Compound	Symmetry	Theory	Volume [Å³ per atom]	lab value
monoclinic Hf3OS5	P2_1/m, No. 11	r²SCAN+rVV10	21	-
HoLuTcH6	F-43m	DFT (r2SCAN)	10	-
hexagonal BeHfAs	P-6m2, No. 187	r²SCAN+rVV10	15	-
LuSbS3	Pnma	r²SCAN+rVV10	24	-
trigonal HfPt3S8	P-3m1, No. 164	r²SCAN+rVV10	20	-
orthorhombic BaB4O7 (barium tetraborate)	P2_12_12, No. 18	DFT (r2SCAN)	9	-
orthorhombic Rh2Si	Pnma, No. 62	DFT (r2SCAN)	13	-
monoclinic NbGdO3	P2_1, No. 4	DFT (r2SCAN)	13	-
cubic CdNi	Fd-3m, No. 227	DFT (r2SCAN)	15	volume 15.41 Å³/atom (293 K, diffraction)
Bi7Te	R-3m	r²SCAN+rVV10	35	-
GeSe	Cmcm	r²SCAN+rVV10	26	GeSe (Pnma): volume 22.91 Å³/atom (diffraction)
orthorhombic TaLiCs2O4	Pca2_1, No. 29	PBE0	20	-